{"compound": "BaRu2O7", "space_group": "Ama2", "method": "r²SCAN", "energy of the lowest non-altermagnetic order relative to the lowest altermagnetic order [meV per magnetic atom]": -91.2}
{"compound": "NiFeSi", "space_group": "Pnma", "method": "r²SCAN", "atomic volume [Å3/atom]": 11.4}
{"compound": "NaNO3", "space_group": "P4332", "method": "HSE06", "theoretical minimum direct energy gap [eV]": 5.90}
{"compound": "IrMg3O6", "space_group": "R-3", "method": "r²SCAN", "remark": "the magnetic order is undecided", "largest atomic magnetic moment [Bohr magnetons]": 1.12, "net magnetization [T]": 0.00}
{"compound": "FeZnO2", "space_group": "Pmc21", "method": "r2SCAN+U", "largest atomic magnetic moment [Bohr magnetons]": 3.30, "net magnetization [T]": 0.00, "magnetic energy difference ΔE = E_other − E_FM (lowest-energy other order) [meV per magnetic atom]": -65}
{"compound": "MoIr2CrO10", "space_group": "P1", "system": "double counting: fixed, bands: pbesol, kelvin: 600", "method": "PBEsol+DMFT at 600 K with a fixed double counting, paramagnetic", "DMFT-calculated electronic gap of the paramagnet [eV]": 0.0, "DMFT mass enhancement": 2.46, "Sommerfeld coefficient γ per formula unit from DMFT [mJ/(mol K²)]": 61.6, "largest dynamically screened local magnetic moment along a single axis in the paramagnetic phase (DMFT) [Bohr magnetons]": 1.74, "maximum instantaneous local moment along a single axis (DMFT) [Bohr magnetons]": 2.36}
{"compound": "SnKSb", "space_group": "P63mc", "method": "HSE06 with spin-orbit coupling", "theoretical band gap [eV]": 0.56, "experiment": "optical gap = 0.54 eV (from a Tauc plot for an indirect gap, at an unstated temperature, by diffuse reflectance)"}
{"compound": "BiWNb6(311)", "space_group": "F4132", "method": "r²SCAN", "E_surf [J m-2]": 2.07}
{"compound": "TiGaN2", "space_group": "R-3m", "method": "r²SCAN", "atomic volume [Å3/atom]": 9.5}
{"compound": "MoAl2Se4", "space_group": "C2/c", "method": "r2SCAN+rVV10", "theoretical minimum direct energy gap [eV]": 0.79}
{"compound": "half-Heusler FeTiSb", "system": "double counting: fixed, bands: r2scan, kelvin: 600", "method": "r2SCAN+DMFT at 600 K with a fixed double counting", "magnetic-ion contribution to the states at the poorer edge of the DMFT gap (0 if there is no gap or a wide band sets it) [%]": 0.00}
{"compound": "TaAgO3", "space_group": "R-3c", "method": "r²SCAN", "atomic volume [Å3/atom]": 12.1, "experiment": "TaAgO3 (R3c): volume = 12.10 Å³/atom (diffraction)"}
{"compound": "SnBiGeO5", "space_group": "Pnn2", "method": "r2SCAN+rVV10", "E_f [eV/atom]": -1.64}
{"compound": "Ag3RuCl6", "space_group": "P-31c", "method": "r2SCAN+rVV10", "atomic volume [Å3/atom]": 21.7}
{"compound": "AlNi18O38", "space_group": "P-3", "method": "r2SCAN, from the Fermi surface", "mean plasma energy ħω_p [eV]": 0.57}
{"compound": "Ti2GeO2", "space_group": "P1", "method": "r²SCAN", "remark": "the magnetic order is undecided", "largest atomic magnetic moment [Bohr magnetons]": 0.59, "net magnetization [T]": 0.01, "Fermi-level spin polarization magnitude [%]": 5, "magnetic energy difference ΔE = E_other − E_FM (lowest-energy other order) [meV per magnetic atom]": 0.0}
{"compound": "NiP2Se7", "space_group": "C2/m", "method": "r2SCAN+rVV10", "D_calc [g/cm3]": 4.54, "decomposition energy ΔE_d (compound minus competing phases) [meV/atom]": 31, "atomization energy per atom [eV/atom]": 3.22}
{"compound": "TiLi6Si", "space_group": "P-4m2", "method": "r²SCAN", "atomic volume [Å3/atom]": 19.4}
{"compound": "MoMn2MgO6", "space_group": "Pna21", "method": "r2SCAN+U", "atomic volume [Å3/atom]": 11.6}
{"compound": "Nb3Mo2C", "space_group": "Cmcm", "method": "r²SCAN", "E_f [eV/atom]": -0.13}
{"compound": "CaSO4", "space_group": "I-4", "method": "r²SCAN", "D_calc [g/cm3]": 1.54, "atomization energy per atom [eV/atom]": 4.95, "experiment": "CaSO4 (Cmcm): density = 2.96 g/cm³ (anhydrous), cohesive energy = 2887.8 kJ/mol (298.15 K, enthalpy of atomisation at 298 K)"}
{"compound": "Bi2La7Br6", "space_group": "Fm-3m", "method": "HSEsol", "atomic volume [Å3/atom]": 31.6}
{"compound": "AgSn2Bi3", "space_group": "P-3m1", "method": "r2SCAN+rVV10", "atomic volume [Å3/atom]": 31.5}
{"compound": "MgSrGe", "space_group": "Pnma", "method": "r²SCAN", "atomic volume [Å3/atom]": 25.8}